First-principles data

With PBEsol, we obtain for Cd$_{3}$Zn$_{3}$Se$_{3}$TeS$_{2}$ in #8 an E$_{f}$ of -0.58 eV per atom.

Calculations on a neutral silicon monovacancy (site 2 of 4) in Ti$_{3}$IrSi$_{4}$ in #6 (32-atom cell) with r2SCAN yield a density of electronic states g(E) within roughly 0.4 eV on either side of the Fermi level of 0.529 states/eV per atom.

With LDA, we obtain for a neutral P-on-Hg antisite in HgP4 in P21/c (40-atom cell, P-rich) (remark: doubtful: it includes the strain energy of another functional's geometry) a formation energy E$_{f}$ of 1.78 eV.

With PBEsol+D3, we obtain for the (11$\bar{2}$0) Al$_{2}$NP surface in #156 (7.0 Å film) (remark: doubtful: it includes the strain energy of another functional's geometry) a specific surface energy of 0.74 J/m2.

Calculations on an isolated sheet of HfZrSn$_{2}$S$_{8}$ in #6 (1 layer) with rev-vdW-DF2 yield a cleaving energy of 0.29 J/m2.

With HSE06, we obtain for ordered In$_{0.6}$Al$_{0.4}$P in #8 a calculated widest band gap in the vicinity of the Fermi level of 1.904 eV and a calculated gap between the highest occupied and lowest unoccupied levels of 1.904 eV. Measurements on In0.6Al0.4P (alloy, P63mc) find a band gap of 2.23 eV (nanostructure, 300 K, photoluminescence).

Calculations on the (001) ZnPt surface in #198 (7.3 Å film) with PET-OMat-S (machine-learned potential) yield a specific surface energy of 1.14 J/m2.

Calculations on Ca substituting for Na (3-fold site) in Na2S in Pnma (1 in 16) with PBE (remark: doubtful: it includes the strain energy of another functional's geometry) yield a substitution energy of -0.01 eV.

Calculations on Mn2Fe3 in C2/m with PBEsol yield an E$_{f}$ of 0.07 eV per atom.

Calculations on BaLi$_{2}$GeS$_{4}$ in #121 with HSE06@PBE yield a calculated band gap of 3.26 eV. Experimentally, it has a band gap of 3.66 eV (powder).

Calculations on ordered InSb$_{0.75}$P$_{0.25}$ in #215 with PET-MAD-S 1.6 (machine-learned potential) yield a polycrystalline P-wave velocity of 3.714 km s⁻¹, an isotropic aggregate V$_{S}$ of 1.974 km s⁻¹ and an elastic-constant Debye temperature T$_{D}$ of 205.9 K.

Calculations on the (110) zinc-blende cadmium oxide surface (7.3 Å film) with HSE06 yield an ionization potential (IP) of 6.60 eV.

With PBE+D3(BJ), we obtain for CsRbH2 in R-3m a volume of 29.1 Å3/atom.

Calculations on the (100) surface of SrAgSeF in P4/nmm (8.4 Å film) with PBE yield an ionization potential (IP) of 3.72 eV.

With r2SCAN+D3(BJ)-ATM, we obtain for the (010) Ga$_{3}$AlAs$_{2}$P$_{2}$ surface in #8 (5.9 Å film) an ionization potential (IP) of 5.52 eV.

Calculations on a (10$\bar{1}$1) slab of ThCu$_{2}$ (about 10 Å thick, with Au for the outermost Cu) with r2SCAN+SOC yield an electron work function of 3.66 eV.

With PBE, we obtain for TiZr$_{2}$N$_{3}$ in #164 a length of lattice vector a of 3.180 Å, a cell parameter along the c axis of 7.747 Å, a mass density of 6.665 g cm⁻³, a nearest-neighbor distance averaged over all atoms of 2.229 Å and a minimum distance between any two atoms of 2.184 Å.

Calculations on Li2MgAg4Cd in R-3m with r2SCAN yield a density of electronic states g(E) within roughly 0.4 eV on either side of the Fermi level of 0.298 states/eV per atom.

Calculations on alpha-quartz silica with SevenNet-l3i5 (machine-learned potential) yield a volume of 13.4 Å3/atom. Measurements on SiO2 (P3221) find a volume of 12.56 Å³/atom (298 K, diffraction).

Calculations on the (100) ordered FeGe$_{0.5}$Si$_{0.5}$ surface in #4 (13.7 Å film) with r2SCAN yield a density of electronic states g(E) within roughly 0.2 eV on either side of the Fermi level of 0.659 states/eV per atom, a spin polarization ratio near the Fermi energy of -49.28 % and a maximum site-projected spin moment of 2.535 μB.

With PBEsol, we obtain for a molybdenum atom occupying a niobium lattice site in NbRh in #123 (1 in 16) (remark: doubtful) a substitution energy of 0.22 eV.

With r2SCAN, we obtain for Sn2SiGeO8 in Immm a direction-averaged hole mass m$_{h}$ (harmonic mean) of 1.429 m_0.

Calculations on TiTaO$_{4}$ in #109 with r2SCAN+rVV10 yield an E$_{f}$ of -3.20 eV per atom.

Calculations on a sheet of WMoS4 in Pm (3 layers) with optB88-vdW yield a cleaving energy of 0.47 J/m2.